DFT results

orthorhombic W$_4$Ta in Fmmm, no. 69 by GGA-PBEsol -> density 18.97 g/cm³, mean distance to the nearest neighbour 2.728 Å, lattice constant a 3.174 Å, lattice constant b 4.500 Å, lattice constant c 22.46 Å, mean distance from the Ta site to its 8 nearest neighbours 2.772 Å
orthorhombic W$_2$TaAg in Cmm2, no. 35 by GGA-PBEsol -> density 16.66 g/cm³, mean distance to the nearest neighbour 2.722 Å, lattice constant a 3.200 Å, lattice constant b 4.443 Å, lattice constant c 9.202 Å, mean distance from the Ag site to its 14 nearest neighbours 2.983 Å
Al8P2Bi3Sb3 in P3m1 by r²SCAN -> density 4.710 g/cm³, mean distance to the nearest neighbour 2.585 Å, lattice constant a 4.278 Å, lattice constant c 28.25 Å, mean distance from the Bi site to its 4 nearest neighbours 2.694 Å
B2 YAu in Pm-3m, no. 221 by GGA-PBE -> density 10.13 g/cm³, mean distance to the nearest neighbour 3.122 Å, lattice constant a 3.605 Å, mean distance from the Au site to its 8 nearest neighbours 3.122 Å; vs measured: a = 3.559 Å (diffraction)
tetragonal Na$_2$Tl$_2$OBr$_2$ in I4/mmm, no. 139 by PBE+D3(BJ) -> density 5.186 g/cm³, mean distance to the nearest neighbour 2.504 Å, lattice constant a 5.256 Å, lattice constant c 14.62 Å, mean distance from the Tl site to its 2 nearest neighbours 2.628 Å
tetragonal Sr$_2$MgWO$_6$ (strontium magnesium tungstate) in I4/m, no. 87 by GGA-PBEsol -> density 6.477 g/cm³, mean distance to the nearest neighbour 2.067 Å, lattice constant a 5.554 Å, lattice constant c 7.969 Å, shortest distance from W to another atom 1.919 Å; vs measured: a = 5.588, c = 7.945 Å (295 K, powder diffraction)
trigonal SnVTe$_4$ in P-3m1, no. 164 by PBE+D3(BJ) -> density 6.909 g/cm³, mean distance to the nearest neighbour 2.837 Å, lattice constant a 3.880 Å, lattice constant c 25.08 Å, mean distance from the Te site to its 3 nearest neighbours 2.841 Å
triclinic ZrHfSi$_2$O$_8$ in P1, no. 1 by GGA-PBE -> density 2.672 g/cm³, mean distance to the nearest neighbour 1.708 Å, lattice constant a 5.857 Å, lattice constant b 5.858 Å, lattice constant c 9.494 Å, mean distance from the Hf site to its 4 nearest neighbours 1.941 Å